First-principles data

* Pb3ZnSe4 [Amm2]: HSE06 calculated min. direct gap 0.889 eV, hole effective mass (harmonic mean over directions) 0.268 m_e
* Mg4SSe3 [Cm, monoclinic]: GW (G0W0 from HSE06) calculated min. direct gap 4.740 eV
* bismuthinite (Bi2S3) [Pnma, orthorhombic]: evGW0@r2SCAN calculated min. direct gap 1.960 eV; vs experiment: Bi2S3 (Pnma): smallest direct gap 1.7 eV (electrodeposited film)
* cristobalite-type AlPO4 [I-4, tetragonal], uniaxially strained by +2.25% along [100], zero transverse strain: N12-SX calculated min. direct gap 7.599 eV, ΔE vs. the undeformed cell 1.591 meV/atom, uniaxial stress σ (positive in tension) 1.859 GPa
* Cd3Mg2Te5 [R3m, rhombohedral]: B1WC calculated min. direct gap 1.989 eV; vs experiment: Cd0.6Mg0.4Te (alloy, F-43m): band gap 2.35 eV (film, 5 K)
* Ba2SrSnSe3S [Pm]: HSE06 calculated min. direct gap 2.493 eV
* InGaS2 [R3m], -0.5% uniaxial strain along [0001]: HSE06+D3(BJ) calculated min. direct gap 1.941 eV, ΔE vs. the undeformed cell 0.076 meV/atom, uniaxial stress σ (positive in tension) -0.221 GPa
* CoNbSi [F-43m, cubic], uniaxially strained by +4.5% along [111], zero transverse strain: LDA calculated min. direct gap 0.972 eV
* Au2RbCs [P4/mmm, tetragonal]: LDA (remark: doubtful: the gap is so narrow that the bands may be crossed or inverted) calculated min. direct gap 0.994 eV
* Ga3AlAsSb3 [P3m1]: MVS calculated min. direct gap 0.433 eV
* β-Si3N4 [P63/m], +1% uniaxial strain along [0001]: DD-r2SCANH calculated min. direct gap 7.058 eV; vs experiment: unstrained Si3N4 (Fd-3m): band gap 5.05 eV
* ZnLi4As2 [R-3m, rhombohedral]: rSCAN calculated min. direct gap 1.810 eV
* CuRbCs4O2Te [P4/mmm, tetragonal], in the Cs4RbCuO2Se lattice: DD-r2SCANH+SOC calculated min. direct gap 3.146 eV
* NiSrF6 [R-3m, rhombohedral], -3% equibiaxial strain in (11-20): r2SCAN+rVV10 calculated min. direct gap 2.191 eV
* ZnSiP2 [P-4m2, tetragonal]: HLE17 calculated min. direct gap 1.552 eV; vs experiment: ZnSiP2 (chalcopyrite, I-42d): smallest direct gap 2.98 eV (A transition, pseudodirect material)
* Ca2P2O7 [C2/m, monoclinic]: AM05 calculated min. direct gap 5.579 eV
* AgLuFr2Br6 [Fm-3m, cubic], uniaxially strained by +1.5% along [110], zero transverse strain: rVV10 calculated min. direct gap 3.039 eV
* Zn2SrAs2 [P-3m1, trigonal]: GW (G0W0 from PBE) calculated min. direct gap 0.924 eV
* Na2KAsO4 [I-42m, tetragonal]: DD-RSH-CAM calculated min. direct gap 8.495 eV
* Mg3HgSe2Te2 [R3m]: PBEsol calculated min. direct gap 0.419 eV
* TaInSe4 [P2/c, monoclinic], uniaxially strained by +2% along [100], zero transverse strain: HSE06 (remark: doubtful) calculated min. direct gap 0.585 eV
* Al2BPAs2 [P3m1], at 6 GPa: HSE06 calculated min. direct gap 1.297 eV
* TiCdLiNaO4 [I-4, tetragonal], -1.5% equibiaxial strain in (001): LMBJ calculated min. direct gap 5.775 eV
* TiSrO3 [R-3, rhombohedral]: HSE06 calculated min. direct gap 5.436 eV; vs experiment: TiSrO3 (perovskite, Pm-3m): smallest direct gap 3.75 eV (ellipsometry)